DFT results

| crystal | symmetry | system | experimental value | theory | remark | result |
|---|---|---|---|---|---|---|
| AgLiH₂ | Pmn2₁, #31 | - | - | LDA | - | lowest optical phonon frequency at Γ (imaginary shown as negative) 67.50 1/cm |
| GeSi9 | R3m | +2% uniaxial strain along [1-100] | - | GGA-PBE | doubtful: the k-points may have missed a band edge, or a crossing of bands | average electron effective mass 0.29 m0 |
| CuWK₂F₆ | Fm-3m, #225 | - | - | CHGNet 0.3.0 (machine-learned potential) | - | lowest optical phonon frequency at Γ (imaginary shown as negative) -100.5 1/cm |
| PdPtTe₄ | P2/m, #10 | - | - | rSCAN | doubtful: it includes the strain energy of another functional's geometry | ΔH_f -0.37 eV/atom |
| ordered Nb₀.₅Ta₀.₅N | P-3m1, #164 | - | - | r²SCAN | doubtful: it includes the strain energy of another functional's geometry | ΔH_f -1.10 eV/atom |
| Co₂Mo | Fd-3m, #227 | - | - | GGA-PBEsol | - | mean atomic volume 11.7 Å³ per atom |
| ZnNdSbO | P4/nmm, #129 | - | a = 4.159, c = 9.454 Å (ZrCuSiAs type, tetragonal, 300 K, X-ray diffraction) | LDA | - | a-axis length 4.052 angstrom; c 9.327 angstrom; crystal density 7.535 g/cm^3; mean nearest-neighbor separation 2.485 angstrom; minimum first-shell coordination distance d_min of O 2.297 angstrom; longest O–X distance (X = first-shell neighbor) 2.297 angstrom |
| CuO | P6₃mc, #186 | - | CuO (C2/c): volume = 9.85 Å³/atom (diffraction) | r²SCAN | - | mean atomic volume 11.1 Å³ per atom |
| HfGe₂SiO₈ | P3, #143 | - | - | SevenNet-0 (machine-learned potential) | - | lowest optical phonon frequency at Γ (imaginary shown as negative) -77.97 1/cm |
| ZrAl₂SrO₆ | Imm2, #44 | at 3 GPa | - | GGA-PBE | - | longest Al–X distance (X = first-shell neighbor) 2.040 angstrom; ΔV/V_0 -1.759 % |
| GePb₅C₅Sn | Cm, #8 | +1% biaxial strain in the (001) plane | - | PBE+D3 | - | mean atomic volume 21.0 Å³ per atom |
| ordered Sn₀.₅Si₀.₅O₂ | Cc, #9 | -1% uniaxial strain along [100] | - | r²SCAN | - | computed bandgap energy 3.39 eV |
| ordered Ge₂.₅Si₀.₅N₄ | I-4, #82 | +1% biaxial strain in the (001) plane, other dimensions held | - | GGA-PBEsol | - | average electron effective mass 0.23 m0 |
| FeBa₃N₃ | P6₃/m, #176 | -1.5% biaxial strain in the (0001) plane | - | GGA-PBEsol | - | net spin moment 0.00 μB per atom |
| AlS | - | 2D sheet, on the lattice of GaS | - | r²SCAN | - | mean nearest-neighbor separation 2.318 angstrom; vertical height h between the lowest and highest atoms 4.645 angstrom; average of the 4 shortest interatomic distances from the Al site 2.384 angstrom |
| MgCuPCl | Pmm2 | -1.5% uniaxial strain along [100] | - | LAK | - | density of states within about 0.2 eV of the Fermi energy 0.203 states/eV per atom; mean Fermi speed 5.064 10⁵ m/s |
| Ga₄N₃Cl₃ | - | 2D sheet, -1% uniaxial strain along a shortest lattice vector | - | PET-OMat-S+D3(BJ) (machine-learned potential) | - | E_strain 1.031 meV per atom; in-plane uniaxial stress (+ tensile, − compressive) -1.273 N/m |
| PbHfSr₂O₆ | P4/mmm, #123 | - | - | GGA-PBEsol | - | ΔH_f -2.58 eV/atom |
| BAlP₂ | P-4m2, #115 | - | - | GGA-PBEsol | - | computed bandgap energy 0.51 eV |
| BiAl₃AsSb | P3m1, #156 | - | - | GGA-PBEsol | - | computed bandgap energy 0.00 eV |
| Li2PbIn | I4/mmm | - | - | GGA-PBE | - | density of states within about 0.4 eV of the Fermi energy 0.382 states/eV per atom; energy difference ΔE with respect to the P4/mmm arrangement having 67% dissimilar-atom pairs 3.468 meV per atom |
| hcp Ag | P6₃/mmc, #194 | - | - | GGA-PBE | without LO-TO splitting | ω_max(Γ) 165 1/cm |
| Sr2CrWO6 | Fm-3m | - | - | GGA-PBEsol | - | density of states within about 0.2 eV of the Fermi energy 0.146 states/eV per atom; spin polarization near E_F -100 % |
| ZrSiO₄ | F-43m, #216 | - | ZrSiO4 (I41/amd): volume = 10.94 Å³/atom (diffraction) | LDA | - | mean atomic volume 22.9 Å³ per atom |